Calculated properties

rVV10 run on α-O in C2/m finished: largest on-site spin moment = 0.644 μ_B
BEEF-vdW run on rhombohedral BiSe3Si in R-3 finished: elastic modulus C33 = 14.51 GPa, elastic modulus C44 = 2.78 GPa, Voigt-Reuss-Hill Poisson ratio ν_VRH = 0.293
SevenNet-0 (machine-learned potential) run on tetragonal indium bismuth selenide In4Bi3Se in I-42m finished: incompressibility = 33 GPa
BLYP run on trigonal chromium nitride Cr6N in P-31m finished: ΔE_f = 0.04 eV/atom
r2SCAN+D3(BJ)-ATM run on rhombohedral ordered In0.75Ga0.25Se in R3m, under biaxial strain of +1.5% in the (0001) plane finished: strain energy = 3.489 meV per atom, avg. in-plane stress (+ = tension) = 1.280 GPa
GGA-PBEsol run on trigonal rubidium potassium aluminum fluoride Rb2KAlF6 in P-3m1 finished: electron effective mass = 0.66 m_e
SevenNet-l3i5 (machine-learned potential) run on monoclinic BiClS2Zn in C2/m (remark: without LO-TO splitting) finished: top zone-centre optical mode = 303 cm⁻¹
r2SCAN+D3(BJ) run on hexagonal mercury phosphide HgP2 in P63/mmc finished: ΔE_f = 0.03 eV/atom
PET-OMat-S (machine-learned potential) run on cubic cadmium scandium nitride CdSc3N in Pm-3m (remark: without LO-TO splitting) finished: top zone-centre optical mode = 419 cm⁻¹
r²SCAN run on rhombohedral Al4As4SZn in R3m finished: average volume per atom = 22.3 Å^3/atom
EAM (force field) run on cubic TaMoNiAl intermetallic in F-43m finished: polycrystalline shear modulus in the Voigt-Reuss-Hill approximation = 30.83 GPa, Hill-averaged Young's modulus = 85.14 GPa, elastic modulus C11 = 135.5 GPa, elastic modulus C12 = 110.7 GPa, elastic modulus C44 = 55.70 GPa, Voigt-Reuss-Hill Poisson ratio ν_VRH = 0.381
HSE run on cubic TaRu2In intermetallic in Fm-3m (remark: doubtful: it includes the strain energy of another functional's geometry) finished: ΔE_f = -0.58 eV/atom
GGA-PBEsol run on tetragonal ordered Sn0.375Ge0.625 in P-4m2, under biaxial strain of +0.75% in the (110) plane finished: average volume per atom = 27.4 Å^3/atom
GGA-PBEsol run on tetragonal ZrTiZnGa intermetallic in I-4m2 (remark: without LO-TO splitting) finished: top zone-centre optical mode = 255 cm⁻¹
HSE run on orthorhombic VWIrAu intermetallic in Pmmm finished: density of states within about 0.2 eV of the Fermi energy = 0.394 states/eV per atom, average Fermi velocity = 5.749 10⁵ m/s, polycrystalline shear modulus in the Voigt-Reuss-Hill approximation = 153.8 GPa, Hill-averaged Young's modulus = 392.2 GPa, Voigt-Reuss-Hill Poisson ratio ν_VRH = 0.275, longitudinal acoustic velocity (polycrystalline average) = 5.299 km/s
HISS run on zincblende HgTe, at 2 GPa finished: calculated E_gap = 0.37 eV; vs lab value: HgTe (F-43m) at ambient pressure: band gap 0 eV (a semimetal, at an unstated temperature)